Simulation summary

Cd2MgSSe2 (Imm2, no. 44), (001)-plane biaxial strain: -1.2%
functional: HSE03
calculated bandgap energy: 1.94 eV

S3SeSnW (P3m1, no. 156)
functional: PET-OMAD-S (machine-learned potential)
remark: doubtful: it includes the strain energy of another functional's geometry
E_form: -0.37 eV per atom

theta-aluminum(III) oxide, ε_[010] = -0.5%, uniaxial
functional: DFT (PBE)
minimum optical phonon frequency ω_min at the Γ point (imaginary modes negative): 188.1 1/cm

MoSi2Ta (Pmm2, no. 25), at 2.5 gigapascals
functional: PET-MAD-S 1.6 (machine-learned potential)
volume: 14.7 Å3/atom

CuYOS (R3m)
functional: DFT (PBEsol)
E_form: -1.95 eV per atom

hcp yttrium (P63/mmc, no. 194), ε_[11-20] = -1.5%, uniaxial
functional: r2SCAN meta-GGA
volume: 33.3 Å3/atom
lab value: unstrained Y (P63/mmc): volume = 33.18 Å³/atom (diffraction)

InPbSi (P63/mmc)
functional: DFT (PBEsol)
electronic density of states near the Fermi level (within about 0.2 eV): 0.431 states/eV per atom

BaHf2O6Sr (Amm2, no. 38)
functional: DFT (PBE)
remark: doubtful
conduction-band effective mass: 0.49 mₑ